First-principles data

compound & space group & case & functional & remark & highest phonon wavenumber at q = 0 (without LO–TO splitting) [cm⁻¹] & experiment \\
\hline
Ga3AlN3As & P3m1 & - & r²SCAN & without LO-TO splitting & 725 & - \\
Rb2AcYS4 & P2/m, monoclinic & on the lattice of Rb2AcYSe4 & r²SCAN & without LO-TO splitting & 243 & - \\
cinnabar (HgS) & - & +0.8% biaxial strain in the (11-20) plane & PBEsol+D3 & without LO-TO splitting & 314 & unstrained HgS (P3121): highest zone-centre phonon 342 cm⁻¹ (Raman and infrared spectroscopy) \\
InAl3P3Sb & P3m1, trigonal & on the lattice of InGa3P3Sb & HSE & without LO-TO splitting & 457 & - \\
BaBiO3 & R3, rhombohedral & - & r²SCAN & without LO-TO splitting & 556 & BaBiO3 (monoclinic distorted perovskite, C2/m): highest zone-centre phonon 570 cm⁻¹ (Raman scattering) \\
TiAgGa2 & P4/mmm, tetragonal & - & GGA-PBEsol & without LO-TO splitting & 252 & - \\
anti-ReO3 Cu3N & - & +1.6% biaxial strain in the (110) plane & PBEsol+U & without LO-TO splitting & 690 & Cu3N (cubic anti-ReO3, Pm-3m): highest zone-centre phonon 629.1 cm⁻¹ (film, FTIR reflectivity and transmissivity) \\
Ni3Co & Pm-3m & on the lattice of Ni3Sn & PET-OMat-S (machine-learned potential) & without LO-TO splitting & 166 & - \\
Cu2CdIn2Se5 & Cm, monoclinic & - & GAM & without LO-TO splitting & 197 & - \\
VIrMn & P63/mmc, hexagonal & - & HSE & without LO-TO splitting & 274 & - \\
Cu3Au-type Pt3Cd & - & +0.8% biaxial strain in the (001) plane & GGA-PBEsol & without LO-TO splitting & 193 & - \\
Ca2MgPd2 & Immm & - & r²SCAN & without LO-TO splitting & 278 & - \\
SnB2TiO6 & R-3, rhombohedral & -1.6% biaxial strain in the (11-20) plane & GGA-PBEsol & without LO-TO splitting & 1227 & - \\
ZnTiN2 & I-42d, tetragonal & +2.25% shear strain between [001] and [100] & r²SCAN & without LO-TO splitting & 772 & - \\
YMoGe & P4/nmm & - & r²SCAN & without LO-TO splitting & 253 & - \\
Ba4Y3LuO10 & Cm, monoclinic & -3% biaxial strain in the (010) plane, other dimensions held & GGA-PBEsol & without LO-TO splitting & 716 & - \\